compound	space group	case	theory	remark	result	experiment
K$_2$NiO$_2$	I4/mmm	(110) slab, 5.5 Å thin film	LDA+U	-	maximum local spin moment 1.363 μ_B	-
Rb$_2$CrCl$_4$	I4/mmm	(100) slab, 7.4 Å thin film	r2SCAN	-	maximum local spin moment 3.611 μ_B	-
Cr4SbSe8	R-3m	-	HSE06	-	maximum local spin moment 3.193 μ_B	-
MnCoO$_4$	C2/m	atomically thin sheet, N = 2 layers	r2SCAN	-	maximum local spin moment 2.677 μ_B	-
c-BN	-	substitutional platinum on the boron site (Pt$_{\mathrm{B}}$), 1 out of 27	HSE06	doubtful: differences from other cells or methods may come from unequal k-meshes, smearings or other settings	maximum local spin moment 0.952 μ_B	-
NaErO$_2$	R-3m	-	PBEsol	-	maximum local spin moment 2.853 μ_B	-
Gd$_2$O$_2$Te	I4/mmm	(101) slab, 3.7 Å thin film	HSE06	-	maximum local spin moment 6.852 μ_B	-
zircon-type HfSiO$_4$	-	substitutional tungsten on the silicon site (W$_{\mathrm{Si}}$), 1 out of 8	r2SCAN	doubtful: two programs disagree under PBEsol	maximum local spin moment 0.833 μ_B	-
SrBPO5	P3121	neutral H interstitial, 24-atom cell	MS2	doubtful: differences from other cells or methods may come from unequal k-meshes, smearings or other settings	maximum local spin moment 0.361 μ_B	-
MoZnInF6	P312	-	HSE06	-	maximum local spin moment 2.008 μ_B	-
Ba2V3O9	P21	-	mBEEF	-	maximum local spin moment 1.050 μ_B	-
MnSb$_4$Se$_7$	C2/m	-	r2SCAN	not the ground state	maximum local spin moment 4.501 μ_B	-
Ni$_5$O$_8$	C2/m	(100) slab, 4.5 Å thin film	PBEsol+SOC	not the ground state	maximum local spin moment 1.291 μ_B; maximum absolute local orbital moment 0.110 μ_B	-
Cr$_4$SnS$_8$	F-43m	(001) slab, 5.0 Å thin film	HSEsol	-	maximum local spin moment 2.983 μ_B	-
BaCu$_3$O$_4$	Cmmm	-	r2SCAN+D3(BJ)	-	maximum local spin moment 0.567 μ_B	-
MgAl2O4	Cmcm	Se substituting for Al, 1 in 12	r2SCAN	doubtful: differences from other cells or methods may come from unequal k-meshes, smearings or other settings	maximum local spin moment 0.222 μ_B	-
infinite-layer SrCuO2	P4/mmm	Ni substituting for Cu, 1 in 8	r2SCAN	-	maximum local spin moment 0.495 μ_B	-
SrCo2Ga2	I4/mmm	(100) surface, 8.3 Å film	PBEsol	-	maximum local spin moment 1.009 μ_B	-
GaAlTeSe	P3m1	neutral Al vacancy (site 3 of 4), 48-atom cell	DD-PBE0	-	maximum local spin moment 0.087 μ_B	-
RbFeSe$_2$	C2/c	-	LDA	-	maximum local spin moment 3.195 μ_B	ordered moment 2.66 μB (powder, for Fe, neutron diffraction)
Ru$_2$CoNi$_2$Al$_5$	P4/mmm	substitutional molybdenum on the ruthenium site (Mo$_{\mathrm{Ru}}$), 1 out of 8	GAM	doubtful	maximum local spin moment 0.644 μ_B	-
Ba2P7I	P21/m	neutral Ba vacancy (next to 1 I and 10 P), 40-atom cell	r2SCAN+D4	-	maximum local spin moment 0.113 μ_B	-
monoclinic ZrO$_2$	P2$_1$/c	substitutional tungsten on the zirconium site (W$_{\mathrm{Zr}}$), 1 out of 8	DD-PBE0	doubtful: differences from other cells or methods may come from unequal k-meshes, smearings or other settings	maximum local spin moment 1.074 μ_B	-
MnTe	I-4m2	-	r2SCAN	-	maximum local spin moment 4.348 μ_B	MnTe (NiAs type, P63/mmc): ordered moment 5 μB (for Mn)